Calculated properties

Formula  Space group  Case  lab value  Functional  Remark  Result
Pt4S3SeTe4  -  2D slab  -  DFT (PBE)  doubtful  electron affinity 5.15 eV
Al3NiPt  -  film with its surfaces parallel to the (11-20) planes, about 8 Å thick, with germanium in place of the outermost aluminum  -  DFT (PBE)  -  mean distance to the nearest neighbour 2.466 Å; height between the outermost atoms 6.588 Å; distance from a replaced site to the nearest atom of the rest of the film 2.452 Å
tetragonal Cl6K2Ta  I4/mmm, #139  -  -  DFT (LDA)  -  calculated band gap 0.00 eV
orthorhombic PbSe  Cmcm, #63  2D slab, 2 ML  bulk PbSe (rocksalt, Fm-3m): smallest direct gap 0.29 eV (300 K, direct)  HSE06@PBE  -  calculated smallest direct gap 1.568 eV
tetragonal C2HfZr  P4/mmm, #123  neutral Hf-site vacancy, simulation box of 32 atoms  -  DFT (PBEsol)  -  density of states within about 0.4 eV of the Fermi level 0.262 states/eV per atom
S7SeSn2Zr2  -  2D slab  -  hybrid DFT (HSE06)  -  electron affinity 6.05 eV
hexagonal Pd5Sr  P6/mmm, #191  La substituting for Sr, 1 in every 6 substituted  -  AM05  doubtful: it includes the strain energy of another functional's geometry  substitution energy -1.41 eV
orthorhombic SiV  Amm2, #38  (010)-oriented surface, film thickness 6.0 Å  -  DFT (PBE)  -  work function 4.04 eV
rhombohedral GaInO3  R3c, #161  (11-20)-oriented surface, film thickness 5.3 Å  -  DFT (PBEsol)  -  electron affinity 5.42 eV
beta-Si2Sr  I41/amd, #141  -  formation enthalpy -120.9 kJ/mol (298 K, Knudsen effusion mass spectrometry and weight loss)  PBEsol+D3  doubtful: it includes the strain energy of another functional's geometry  formation energy -0.46 eV/atom
MoSSe  Cm  sheet, 2 layers  -  rev-vdW-DF2  -  hole mass (harmonic mean over directions) 1.436 m_e
rutile TiO2  P42/mnm  (100) surface, 6.9 Å film  TiO2 (rutile, P42/mnm): mean surface energy 2.2 J/m² (calorimetry)  SevenNet-l3i5 (machine-learned potential)  -  surface energy 0.74 J/m2